Calculated properties

Crystal & Symmetry & Case & Method & Remark & Atomic volume [Å3/atom] & measured \\
\hline
monoclinic FePdSe4 & C2/m & moments aligned in the same direction & DFT (LDA) & - & 18.2 & - \\
NdCuAl & P-62m & - & DFT (r2SCAN) & - & 20.2 & - \\
rhombohedral Pb2HgSnTe4 & R3m & - & DFT (PBEsol) & - & 31.2 & - \\
A15 V3Au & - & - & HSE03 & - & 14.0 & V3Au (Pm-3m): volume = 15.57 Å³/atom (diffraction) \\
2H-niobium disulphide & P63/mmc & - & r2SCAN+D3(BJ) & - & 19.1 & - \\
cubic Rb2AgLuF6 & Fm-3m & - & PET-MAD-S 1.6 (machine-learned potential) & - & 18.3 & - \\
rhombohedral SrMg2Nb2O8 & R3m & - & SevenNet-l3i5 (machine-learned potential) & - & 14.4 & - \\
α-Sr2CrO4 & - & up-up-down spin configuration & DFT (r2SCAN) & - & 12.9 & Sr2CrO4 (Pna21): volume = 14.80 Å³/atom (diffraction) \\
tetragonal Nb4Al3 & I4/mmm & +1.5% isotropic strain within the (001) plane & DFT (PBEsol) & - & 17.4 & - \\
hexagonal Sc4GaC2Pb & P-6m2 & - & DFT (r2SCAN) & - & 18.0 & - \\
orthorhombic Fe5Zn & Cmmm & - & HISS & doubtful: it relaxed to a cell whose proportions differ from the given one's by over 8% & 13.3 & - \\
tetragonal ordered AlAs0.75Sb0.25 & P-4m2 & - & rSCAN & - & 24.4 & - \\
tetragonal Ba6MgLi & I4/mmm & - & DFT (r2SCAN) & - & 55.0 & - \\
tetragonal HfNi2Si2 & I4/mmm & uniaxially strained by +0.5% along [110] & DFT (PBEsol) & - & 13.3 & - \\
PdAl2 & Fm-3m & - & HISS+SOC & - & 17.1 & - \\
TiNb5NiPt & Pmm2 & +1.5% biaxial strain in the (100) plane & DFT (r2SCAN) & - & 16.9 & - \\
InAl5Sb6 & Pm & - & DFT (PBEsol) & - & 30.1 & - \\
triclinic C2H6N10O2 & P-1 & -2% isotropic strain within the (001) plane & r2SCAN+D4 & - & 8.4 & unstrained C2H6N10O2 (P-1): volume = 8.77 Å³/atom (298 K, diffraction) \\
orthorhombic HfCoGe & Pnma & +1.2% isotropic strain within the (001) plane & MACE-MPA-0 (machine-learned potential) & - & 15.5 & - \\
Cu3AgPb2Te6 & P1 & +3% uniaxial strain along [001] & hybrid DFT (HSE06) & - & 31.4 & - \\
ilmenite cadmium metastannate & - & uniaxially strained by +2% along [11-20] & hybrid DFT (HSE06) & - & 13.1 & - \\
trigonal TiMo2S2Se4 & P3m1 & uniaxially strained by -2% along [1-100] & rev-vdW-DF2 & - & 20.2 & - \\
orthorhombic Mg2PdO3 & Immm & - & vdW-DF & - & 10.9 & - \\
triclinic Al4B2N2As3P & P1 & - & DFT (r2SCAN) & - & 14.9 & - \\
trigonal Hg3Zn5S6Se2 & P3m1 & - & Stillinger-Weber (force field) & - & 22.3 & - \\
orthorhombic C6H11AuCl2S3 & P212121 & uniaxially strained by +1% along [001] & PET-OMat-S+D3(BJ) (machine-learned potential) & - & 12.1 & unstrained C6H11AuCl2S3 (P212121): volume = 12.47 Å³/atom (173 K, diffraction) \\
beta-lithium orthotantalate & - & uniaxially strained by -3% along [100] & DFT (PBEsol) & - & 9.2 & unstrained Li3TaO4 (C2/c): volume = 9.39 Å³/atom (diffraction) \\
Ba2Pb4TiO8 & I4/mmm & - & MACE-MPA-0 (machine-learned potential) & - & 19.0 & - \\
rhombohedral KTlInTiCl6 & R3 & +2% isotropic strain within the (11-20) plane & DFT (r2SCAN) & - & 29.9 & - \\
Lu2Cu2SrPbS6 & Amm2 & -0.75% uniaxial strain along [100] & DFT (r2SCAN) & - & 20.9 & - \\
Fe3B & Pnma & +1% uniaxial strain along [001] & MACE-MPA-0 (machine-learned potential) & - & 9.8 & - \\
orthorhombic Ti4Co3Ni & Amm2 & - & hybrid DFT (HSE06) & - & 13.0 & - \\